First-principles data

## Si5GeP8 in Pm
GGA-PBE results
volumetric mass density: 2.645 g/cm³
average nearest-neighbor distance: 2.253 Å
lattice parameter along the a axis: 9.604 Å
lattice constant b: 3.604 Å
cell parameter along the c axis: 9.626 Å
conventional-cell β: 119.7 degrees

## B2 MnPd in Pm-3m, +1.5% biaxial strain in the (001) plane
GGA-PBEsol results
volumetric mass density: 9.527 g/cm³
average nearest-neighbor distance: 2.635 Å
shortest Mn–neighbor distance in the first coordination shell: 2.635 Å
longest Mn–neighbour distance in the first coordination sphere: 2.635 Å
out-of-plane strain ε⊥ for the (001) orientation: -3.777 %

## PtAl3 in P4/mmm
r²SCAN results
volumetric mass density: 7.509 g/cm³
average nearest-neighbor distance: 2.709 Å
lattice parameter along the a axis: 2.819 Å
cell parameter along the c axis: 7.683 Å
average nearest-neighbor distance at the 12-coordinate Pt site: 2.721 Å

## SnGe2Si3N8 in C2
r²SCAN results
volumetric mass density: 4.969 g/cm³
average nearest-neighbor distance: 1.768 Å
lattice parameter along the a axis: 9.475 Å
lattice constant b: 6.794 Å
cell parameter along the c axis: 6.642 Å
conventional-cell β: 134.0 degrees

## MnFePt6 in P4/mmm
GGA-PBEsol results
volumetric mass density: 18.39 g/cm³
average nearest-neighbor distance: 2.724 Å
lattice parameter along the a axis: 3.866 Å
cell parameter along the c axis: 7.739 Å
average nearest-neighbor distance at the 12-coordinate Pt site: 2.735 Å

## TiSnS4 in P2/m
PBE+D3(BJ) results
volumetric mass density: 3.981 g/cm³
average nearest-neighbor distance: 2.467 Å
lattice parameter along the a axis: 5.588 Å
lattice constant b: 3.524 Å
cell parameter along the c axis: 6.246 Å
conventional-cell β: 91.21 degrees

## Zr3N4 (zirconium(IV) nitride) in I-43d
r²SCAN results
volumetric mass density: 4.926 g/cm³
average nearest-neighbor distance: 2.075 Å
lattice parameter along the a axis: 7.632 Å
average nearest-neighbor distance at the 4-coordinate Zr site: 2.075 Å
measured: Zr3N4 (phase not stated): density = 5.9 g/cm³

## TiGe in F-43m
GGA-PBEsol results
volumetric mass density: 4.186 g/cm³
average nearest-neighbor distance: 2.495 Å
lattice parameter along the a axis: 5.761 Å
average nearest-neighbor distance at the 4-coordinate Ti site: 2.495 Å
measured: TiGe (orthorhombic, Pmm2): density = 5.86 g/cm³

## cubic Laves phase MgZn2
GGA-PBEsol results
volumetric mass density: 5.380 g/cm³
average nearest-neighbor distance: 2.715 Å
lattice parameter along the a axis: 7.261 Å
average nearest-neighbor distance at the 6-coordinate Zn site: 2.567 Å
measured: MgZn2 (η', distorted Ni2In (B8_2) type, P21/m): density = 4.34 g/cm³ (density from lattice constants, precipitate in Al-Zn-Mg alloy, electron diffraction)

## CoAuAg6In4 in Cm
GGA-PBEsol results
volumetric mass density: 10.67 g/cm³
average nearest-neighbor distance: 2.811 Å
lattice parameter along the a axis: 10.06 Å
lattice constant b: 9.551 Å
cell parameter along the c axis: 5.078 Å
conventional-cell β: 119.7 degrees

## Ge2HfN4 in P21/m
GGA-PBE results
volumetric mass density: 6.372 g/cm³
average nearest-neighbor distance: 1.899 Å
lattice parameter along the a axis: 8.133 Å
lattice constant b: 3.228 Å
cell parameter along the c axis: 8.330 Å
conventional-cell β: 115.1 degrees

## ordered Sn0.5Ge2.5V2 in I-4
r²SCAN results
volumetric mass density: 6.280 g/cm³
average nearest-neighbor distance: 2.428 Å
lattice parameter along the a axis: 7.139 Å
cell parameter along the c axis: 7.113 Å
average nearest-neighbor distance at the 4-coordinate V site: 2.463 Å

## Ba2HfPbO6 in P4/mmm
GGA-PBE results
volumetric mass density: 8.075 g/cm³
average nearest-neighbor distance: 2.288 Å
lattice parameter along the a axis: 4.271 Å
cell parameter along the c axis: 8.525 Å
average nearest-neighbor distance at the 6-coordinate Hf site: 2.113 Å

## GeS2 (germanium disulfide) in P42/nmc
PBE+D3(BJ) results
volumetric mass density: 3.464 g/cm³
average nearest-neighbor distance: 2.248 Å
lattice parameter along the a axis: 3.483 Å
cell parameter along the c axis: 10.81 Å
minimum Ge–neighbor distance d_min: 2.248 Å
measured: a = 3.469, c = 10.975 Å (powder, Rietveld refinement); GeS2 (phase not stated): density = 3.01 g/cm³

## La3Tl in Pm-3m
GGA-PBE results
volumetric mass density: 7.851 g/cm³
average nearest-neighbor distance: 3.595 Å
lattice parameter along the a axis: 5.083 Å
average nearest-neighbor distance at the 12-coordinate Tl site: 3.595 Å
measured: a = 5.06 Å (diffraction)

## YScO3 (yttrium scandate) in P3m1
GGA-PBE results
volumetric mass density: 4.794 g/cm³
average nearest-neighbor distance: 2.172 Å
lattice parameter along the a axis: 3.543 Å
cell parameter along the c axis: 5.794 Å
average nearest-neighbor distance at the 7-coordinate Y site: 2.348 Å
measured: YScO3 (perovskite, Pnma): density = 4.931 g/cm³ (from unit-cell volume)

## Bi (bismuth) in Fm-3m
GGA-PBE results
volumetric mass density: 10.95 g/cm³
average nearest-neighbor distance: 3.552 Å
lattice parameter along the a axis: 5.024 Å
minimum Bi–neighbor distance d_min: 3.552 Å
measured: Bi (phase not stated): density = 9.8 g/cm³ (solid phase)

## ordered Hf0.5Zr0.5O2 in Pban
GGA-PBEsol results
volumetric mass density: 8.440 g/cm³
average nearest-neighbor distance: 2.049 Å

## ordered AlP0.5As0.5 in R3m
LDA results
volumetric mass density: 3.139 g/cm³
average nearest-neighbor distance: 2.375 Å
lattice parameter along the a axis: 3.910 Å
cell parameter along the c axis: 19.16 Å
minimum Al–neighbor distance d_min: 2.355 Å

## CoMo in Pm-3m
GGA-PBEsol results
remark: not the ground state
volumetric mass density: 9.914 g/cm³
average nearest-neighbor distance: 2.564 Å
lattice parameter along the a axis: 2.960 Å
average nearest-neighbor distance at the 8-coordinate Mo site: 2.564 Å

## ScY3O6 in P-3m1
GGA-PBE results
volumetric mass density: 4.550 g/cm³
average nearest-neighbor distance: 2.211 Å
lattice parameter along the a axis: 3.659 Å
cell parameter along the c axis: 12.83 Å
average distance from the Y site to its first coordination shell: 2.235 Å

## K2O (potassium oxide) in Fm-3m
LDA results
volumetric mass density: 2.626 g/cm³
average nearest-neighbor distance: 2.684 Å
lattice parameter along the a axis: 6.200 Å
average nearest-neighbor distance at the 8-coordinate O site: 2.684 Å
measured: density = 2.32 g/cm³ (CaF2 type), a = 6.44 Å (fluorite, X-ray diffraction)

## wurtzite magnesium oxide
GGA-PBEsol results
volumetric mass density: 2.814 g/cm³
average nearest-neighbor distance: 1.978 Å
lattice parameter along the a axis: 3.308 Å
cell parameter along the c axis: 5.020 Å
average nearest-neighbor distance at the 4-coordinate Mg site: 1.982 Å
measured: MgO (periclase, Fm-3m): density = 3.6 g/cm³ (specific gravity)

## BaCaTi2O6 in I-42m
GGA-PBEsol results
volumetric mass density: 5.167 g/cm³
average nearest-neighbor distance: 2.088 Å
lattice parameter along the a axis: 5.490 Å
cell parameter along the c axis: 7.871 Å
average nearest-neighbor distance at the 12-coordinate Ba site: 2.767 Å